Compound & Space group & System & Theory & Result & measured \\
\hline
VS2 & - & sheet & GGA-PBEsol & unit-cell edge length a 3.121 angstrom; mean nearest-neighbor separation 2.332 angstrom; z$_{max}$ − z$_{min}$ of the atomic positions 2.962 angstrom; mean nearest-neighbour (NN) distance of vanadium for a coordination number of 6 2.332 angstrom & - \\
LaAu$_2$Si$_2$ & #139 & indium replacing silicon (InSi), -1% (001) epitaxial strain, dopant fraction 1/10 & GGA-PBEsol & unit-cell edge length a 4.275 angstrom; c 10.46 angstrom; avg. dopant–NN distance (5 neighbors) 2.690 angstrom; volume change per atom 1.530 % & - \\
demicheleite-(Cl) (bismuth sulfochloride) & - & - & r2SCAN+D3(BJ) & unit-cell edge length a 7.808 angstrom; cell parameter along the b axis 3.988 angstrom; c 9.923 angstrom & a = 7.751, b = 3.995, c = 9.992 Å (diffraction, on the paper's own axes) \\
ordered W$_{0.5}$Mo$_{0.5}$Te$_2$ & #187 & bismuth replacing molybdenum (BiMo), -1.5% (0001) epitaxial strain, dopant fraction 1/4 & rev-vdW-DF2 & unit-cell edge length a 3.496 angstrom; c 14.77 angstrom; avg. dopant–NN distance (6 neighbors) 3.048 angstrom; volume change per atom 4.285 % & - \\
ordered W$_{0.5}$Mo$_{0.5}$N & #187 & oxygen replacing nitrogen (ON), +1% equibiaxial strain parallel to (0001), O doping level 5.56% & GGA-PBE & unit-cell edge length a 2.901 angstrom; c 5.794 angstrom; avg. dopant–NN distance (6 neighbors) 2.329 angstrom; volume change per atom 1.069 % & - \\
NaBi & P4/mmm & - & GGA-PBE & unit-cell edge length a 3.444 angstrom; c 4.913 angstrom; mass density 6.608 g cm⁻³; mean nearest-neighbor separation 3.444 angstrom; min. internuclear distance 3.444 angstrom & a = 3.46, c = 4.8 Å (L1_0), density = 6.65 g/cm³ (X-ray) \\
IGZO (InGaZnO$_4$) & #160 & lead replacing gallium (PbGa), 1 out of 4 & GGA-PBEsol & unit-cell edge length a 3.377 angstrom; c 26.12 angstrom; avg. dopant–NN distance (5 neighbors) 2.167 angstrom; volume change per atom 4.899 % & - \\
Sb$_4$PTe$_5$ & - & sheet, long dopant–dopant distance & GGA-PBE & unit-cell edge length a 8.378 angstrom; z$_{max}$ − z$_{min}$ of the atomic positions 7.646 angstrom; shortest P–P distance 7.497 angstrom & - \\
TaGeSi & P3212 & V substituting for Ta, 1 in 9 & GGA-PBE & unit-cell edge length a 4.885 angstrom; c 6.692 angstrom; avg. dopant–NN distance (10 neighbors) 2.717 angstrom; volume change per atom -1.090 % & - \\
monoclinic NaOH & P21/m & - & GGA-PBEsol & unit-cell edge length a 3.416 angstrom; cell parameter along the b axis 3.381 angstrom; c 5.687 angstrom; mass density 2.114 g cm⁻³; mean nearest-neighbor separation 1.428 angstrom; lattice angle β of the conventional cell 106.8 degrees & NaOH (Cmcm): density = 2.03 g/cm³ \\
Ti$_2$V$_2$Mn$_2$FeCo & #99 & - & GGA-PBEsol & unit-cell edge length a 2.879 angstrom; c 5.769 angstrom; mass density 7.332 g cm⁻³; mean nearest-neighbor separation 2.471 angstrom; mean nearest-neighbour (NN) distance of iron for a coordination number of 14 2.667 angstrom; mean nearest-neighbour (NN) distance of cobalt for a coordination number of 14 2.667 angstrom & - \\
Ga$_2$Al$_2$N$_3$As & #156 & magnesium replacing aluminum (MgAl) (next to 4 N), 1 out of 8 & GGA-PBE & unit-cell edge length a 3.351 angstrom; c 11.40 angstrom; avg. dopant–NN distance (4 neighbors) 2.110 angstrom; volume change per atom 0.459 % & - \\
ScNbCS & #160 & - & GGA-PBEsol & unit-cell edge length a 3.306 angstrom; c 17.63 angstrom & - \\
TaWS$_2$Se$_2$ & #187 & - & PBE+D3(BJ) & unit-cell edge length a 3.283 angstrom; c 12.41 angstrom & - \\
Bi4Sb2STe8 & P-1 & Sn substituting for Bi (next to 2 S and 4 Te), 1 in 8 & r2SCAN+rVV10 & unit-cell edge length a 4.300 angstrom; cell parameter along the b axis 10.65 angstrom; c 11.32 angstrom; avg. dopant–NN distance (6 neighbors) 3.056 angstrom; volume change per atom -1.117 % & - \\
HfZr2N3 & C2/m & O substituting for N (site 1 of 2), 16.7% O & GGA-PBEsol & unit-cell edge length a 5.558 angstrom; cell parameter along the b axis 9.634 angstrom; c 5.560 angstrom; avg. dopant–NN distance (6 neighbors) 2.344 angstrom; volume change per atom 0.251 % & - \\